GW (G₀W₀@r²SCAN) gives Zn₃₁SnO₁₆Se₁₆ (No. 5) (start: r²SCAN) a theoretical band gap of 1.18 eV.
HSE06 predicts that cadmium zinc sulfide (Cd₄ZnS₅) (No. 160) has a theoretical band gap of 2.19 eV.
HSE06 gives Ta(NS₂)₈(AsF₆)₇F₆ (No. 12) a theoretical band gap of 3.34 eV.
HSE06 predicts that barium ruthenium oxide (Ba₃RuO₆) (No. 14) has a theoretical band gap of 1.33 eV.
r2SCAN gives the Cu-Ag compound Cu₉Ag (No. 12) a theoretical band gap of 0.00 eV.
HSE06 gives aluminum rhodium oxide (Al₃₁RhO₄₈) (No. 146) a theoretical band gap of 5.06 eV.
HSE06 predicts that Fe8PtGa7Te8O48 (P312) has a theoretical band gap of 0.90 eV.
HSE06 predicts that potassium gallium telluride (KGaTe₂) (No. 122) has a theoretical band gap of 2.20 eV.
HSE06 gives CdBe2Te3 (Fdd2) a theoretical band gap of 2.69 eV.
HSE06 predicts that spinel CdIn₂O₄ (No. 227) has a theoretical band gap of 2.54 eV.
QSGW gives α-cristobalite GeO2 (P41212) a theoretical band gap of 8.45 eV. Experiment gives GeO2 (rutile, P42/mnm) a band gap of 4.68 eV (10 K, optical absorption).
HSE06 predicts that MAX-phase V₂GaN has a theoretical band gap of 0.00 eV.